Computed values

- GeGa₂Te₄ in R3̄m: r2SCAN+SOC electronic DOS in a window of about ±0.2 eV centered on the Fermi energy 0.319 states/eV per atom
- CdAg₃ in P6̄m2: r2SCAN (remark: doubtful) mean carrier speed at the Fermi energy 12.17 10⁵ m/s
- RbKMgO₂ in I4mm: MACE-MPA-0 (machine-learned potential) softest optical mode frequency at q = 0 (negative if unstable) -31.70 1/cm
- monoclinic Y2O3 in C2/m, +2.25% uniaxial strain along [100]: HSE06 volume 13.8 Å³ per atom; vs expt.: unstrained Y2O3 (Ia-3): volume = 14.90 Å³/atom (295 K, diffraction)
- In₃Al₂N₂As₃ in R3m: SevenNet-l3i5 (machine-learned potential) softest optical mode frequency at q = 0 (negative if unstable) 27.27 1/cm
- CdHg5S4Te2 in P3m1, +1% uniaxial strain along [11-20]: Stillinger-Weber (force field) volume 27.6 Å³ per atom
- SiSb₂Se₄ in R3̄m, on the lattice of SiSb2Te4: r2SCAN+rVV10 (remark: doubtful: the gap is so narrow that the bands may be crossed or inverted) calculated bandgap energy 0.08 eV
- Pt₈Pd₃Au in C2/m: EAM (force field) transverse sound velocity v_t of the polycrystalline aggregate 1.709 km/s, Debye temperature Θ_D from the average sound velocity 233.2 K
- Ca₂Ti₂SnSiO₁₀ in C2, +2.25% biaxial strain in the (010) plane: PET-OMAD-S (machine-learned potential) elastic strain energy 6.684 meV/atom, ⟨σ_∥⟩ (tension positive) 3.712 GPa
- HfZr3Ti2N6 in P-3m1: PET-OMat-S (machine-learned potential) B_0 244 GPa
- MgLaAgAu in R3m: vdW-DF-cx ΔH_f -0.49 eV per atom
- BeZn₃SeTeS₂ in Pmm2: HSE06 volume 21.2 Å³ per atom
- HfAuAl in P6̄m2: HSE06 ΔH_f -0.60 eV per atom
- TaPd₂Zn in P4/mmm: HSE06 (remark: without LO-TO splitting) maximum zone-center phonon frequency (no LO-TO splitting) 201 1/cm
- Ti3WCu2 in P4/mmm: PBEsol ρ_0λ within the basal plane 7.518 10⁻¹⁶ Ω m², ρλ figure of merit for c-axis transport 13.05 10⁻¹⁶ Ω m², Poisson's ratio from the Hill-averaged bulk and shear moduli 0.353, longitudinal wave velocity of the polycrystalline aggregate 5.090 km/s, transverse sound velocity v_t of the polycrystalline aggregate 2.428 km/s, Debye temperature Θ_D from the average sound velocity 332.9 K
- BaLaSi₂ in Cmcm: HSE06 volume 29.0 Å³ per atom
- Cu₂CdSiO₄ in C2/m: SevenNet-l3i5 (machine-learned potential) ΔH_f -1.32 eV per atom
- 15R-SiC, -1.6% uniaxial strain along [11-20]: PBEsol (remark: without LO-TO splitting) maximum zone-center phonon frequency (no LO-TO splitting) 930 1/cm; vs expt.: unstrained SiC (15R, R3m): highest zone-centre phonon = 965 cm⁻¹ (Raman)
- TiAgCu₄ in F4̄3m, +3% shear strain between [001] and [110]: EAM (force field) (remark: without LO-TO splitting) maximum zone-center phonon frequency (no LO-TO splitting) 358 1/cm
- RbBeP in P6̄m2, on the lattice of RbBeAs: PBEsol softest optical mode frequency at q = 0 (negative if unstable) 97.32 1/cm
- LaAuSb in P6₃mc: PBEsol volume 26.2 Å³ per atom; vs expt.: LaAuSb (P63/mmc): volume = 26.13 Å³/atom (295 K, diffraction)
- Pb₃ZnS₃Te in Pm: SevenNet-0 (machine-learned potential) (remark: without LO-TO splitting) maximum zone-center phonon frequency (no LO-TO splitting) 226 1/cm
- Ti₂CAs in R3̄m: SevenNet-0 (machine-learned potential) (remark: doubtful: it relaxed to a cell whose proportions differ from the given one's by over 8%) softest optical mode frequency at q = 0 (negative if unstable) 149.8 1/cm
- Si₄GeC₃ in P4̄3m, -1.6% biaxial strain in the (001) plane: r2SCAN electronic DOS in a window of about ±0.2 eV centered on the Fermi energy 0.117 states/eV per atom, elastic strain energy 6.790 meV/atom, ⟨σ_∥⟩ (tension positive) -5.456 GPa